Formula & Symmetry & Case & experiment & Functional & Remark & Result \\
\hline
Fr2ZnF5 & P4/mmm, #123 & uniaxially strained by -2% along [110] & - & HSE06 & without LO-TO splitting & highest optical phonon frequency at Γ 475 cm-1 \\
Ga3BP3Bi & Amm2, #38 & - & - & r2SCAN & doubtful & average ε_∞ 12.14; direction-averaged n(0) 3.485 \\
GaPSiS & P3m1, #156 & - & - & HSE06+D3(BJ) & - & calculated direct gap E_g,dir 2.798 eV \\
GaAl2N2P & P3m1, #156 & uniaxially strained by -1.5% along [11-20] & - & HSE06 & - & calculated band gap 0.00 eV \\
TaZrC & P3m1, #156 & fixed HfZrC cell & - & r2SCAN & without LO-TO splitting & highest optical phonon frequency at Γ 533 cm-1 \\
KZn2BO3Cl2 & R32 & - & - & HSE06 & - & formation enthalpy -1.97 eV atom⁻¹ \\
Ca3WO6 & P21/c & +1.2% biaxial strain in the (100) plane & Ca3WO6 (P21/c): a = 5.546, b = 5.809 Å (powder X-ray diffraction, on the paper's own axes) & HSE06 & - & unit-cell parameter a 5.512 Å; cell parameter along the b axis 5.877 Å; c-axis length 9.828 Å; ρ 5.088 g/cm³; mean nearest-neighbour distance 2.040 Å; shortest bond length from Ca to its first coordination sphere 2.291 Å \\
Be2CdZnSe2S2 & C2 & - & - & PBEsol & - & calculated band gap 2.28 eV \\
Ge3Sn4 & R3m, #160 & - & - & PBEsol & - & volume per atom 29.6 Å³ per atom \\
Al2PAs & R-3m & +2.4% biaxial strain in the (0001) plane & - & revTPSS & - & electronic DOS in a window of about ±0.2 eV centered on the Fermi energy 0.327 states/eV per atom; energy relative to the unstrained structure 8.561 meV/atom; mean in-plane normal stress in the tension-positive convention 3.413 GPa \\
Al8PAs7 & R3m, #160 & - & - & r2SCAN & - & softest optical mode frequency at q = 0 (negative if unstable) 39.18 cm-1; orientation-averaged phonon thermal conductivity at room temperature 63.58 W/(m K); phonon thermal conductivity κ_ph in the plane normal to c at room temperature 71.01 W/(m K); lattice thermal conductivity parallel to c (300 K) 48.72 W/(m K); isotropic average of the lattice thermal conductivity tensor at room temperature in the absence of isotopic disorder 63.58 W/(m K) \\
LaAgAlSi2 & I4mm & - & - & PBEsol & - & bulk elastic modulus 93 GPa \\
AuAgBi4 & P4/mmm, #123 & - & - & HSE06 & - & formation enthalpy 0.04 eV atom⁻¹ \\
Ge2Sn4SiC & Amm2, #38 & uniaxially strained by -0.8% along [100] & - & PBEsol & - & volume per atom 24.7 Å³ per atom \\
hexagonal perovskite Ba5Ta4O15 & - & uniaxially strained by +1.6% along [1-100] & unstrained Ba5Ta4O15 (P-3m1): volume 14.23 Å³/atom (diffraction) & r²SCAN50 & - & volume per atom 14.1 Å³ per atom \\
YNiAuZn & R3m, #160 & - & - & HISS & - & calculated band gap 0.00 eV \\